Simulation summary

* PbY2HfTa2O12 (P2/c): r2SCAN meta-GGA formation energy per atom -3.15 eV atom⁻¹
* ZrTa2GaC2 (P63/mmc): r2SCAN meta-GGA formation energy per atom -0.74 eV atom⁻¹
* Pa2HfSiN2 (I41/amd): r2SCAN meta-GGA formation energy per atom -1.42 eV atom⁻¹
* Mg8TeS7 (F-43m): r2SCAN meta-GGA formation energy per atom -1.54 eV atom⁻¹
* β-tridymite SiO2 (P63/mmc): r2SCAN meta-GGA formation energy per atom -3.00 eV atom⁻¹ [experiment: SiO2 (alpha quartz, P3121): formation enthalpy = -910.7 kJ/mol (single crystal, 298.15 K)]
* HfNF (P21/m): r2SCAN meta-GGA formation energy per atom -2.86 eV atom⁻¹
* MgBe2N2 (P-3m1): r²SCAN+rVV10 formation energy per atom -1.26 eV atom⁻¹
* NH4NaLi2Lu3Be2F17 (R3): r2SCAN meta-GGA formation energy per atom -3.22 eV atom⁻¹
* V2CrFe (Fm-3m): r2SCAN meta-GGA formation energy per atom -0.06 eV atom⁻¹
* ordered Ir2ZnGa0.5Al0.5 (P4/mmm): r2SCAN meta-GGA formation energy per atom -0.54 eV atom⁻¹
* Hf5Ti4 (P63/mcm): r2SCAN meta-GGA formation energy per atom 0.04 eV atom⁻¹
* Pd2HfIn (Fm-3m): r2SCAN meta-GGA formation energy per atom -0.73 eV atom⁻¹
* W3O7 (P3): r2SCAN meta-GGA formation energy per atom -2.13 eV atom⁻¹
* Zr6Al2O (Fm-3m): r2SCAN meta-GGA formation energy per atom -0.87 eV atom⁻¹
* Nb6Ga3N2 (P-31m): r2SCAN meta-GGA formation energy per atom -0.59 eV atom⁻¹
* ZrCuSn (P63mc): r²SCAN+rVV10 formation energy per atom -0.45 eV atom⁻¹
* Sr2BeSi2O7 (C2/c): r2SCAN meta-GGA formation energy per atom -3.22 eV atom⁻¹
* YBiHf2O8 (P-1): DFT (PBEsol) formation energy per atom -2.81 eV atom⁻¹
* TaNiB (P-3m1): r2SCAN meta-GGA formation energy per atom -0.28 eV atom⁻¹
* MgPd (P4/mmm): r2SCAN meta-GGA formation energy per atom -0.72 eV atom⁻¹
* Ga2Ti2O7 (I4/m): r2SCAN meta-GGA formation energy per atom -2.75 eV atom⁻¹
* Hf3In (Pm-3m): r2SCAN meta-GGA formation energy per atom -0.18 eV atom⁻¹
* FeB-type YPt (Pnma): r2SCAN meta-GGA formation energy per atom -1.35 eV atom⁻¹ [experiment: formation enthalpy = -208 kJ/mol (powder, direct synthesis calorimetry at 1473 K)]
* FeNi3Si8 (Pm-3m): r2SCAN meta-GGA formation energy per atom -0.36 eV atom⁻¹
* SrSi4N6 (Cm): r2SCAN meta-GGA formation energy per atom -1.33 eV atom⁻¹
* HfB (Cmcm): r2SCAN meta-GGA formation energy per atom -0.79 eV atom⁻¹ [experiment: HfB (phase not stated): formation enthalpy = -47 kcal/mol, or -1.02 eV/atom (298 K)]
* Zr2Al4C5 (R-3m): r2SCAN meta-GGA formation energy per atom -0.50 eV atom⁻¹
* Ni3Be2Zn2 (I4/mmm): r2SCAN meta-GGA formation energy per atom -0.33 eV atom⁻¹
* ZnSbP (P41): r2SCAN meta-GGA formation energy per atom -0.12 eV atom⁻¹
* Sc5Ti6B10C6 (P3m1): r²SCAN+rVV10 formation energy per atom -0.95 eV atom⁻¹
* Sc6Ga2C (Fm-3m): r2SCAN meta-GGA formation energy per atom -0.58 eV atom⁻¹
* ordered Na0.5Li0.5Si2N3 (P31): r2SCAN meta-GGA formation energy per atom -1.24 eV atom⁻¹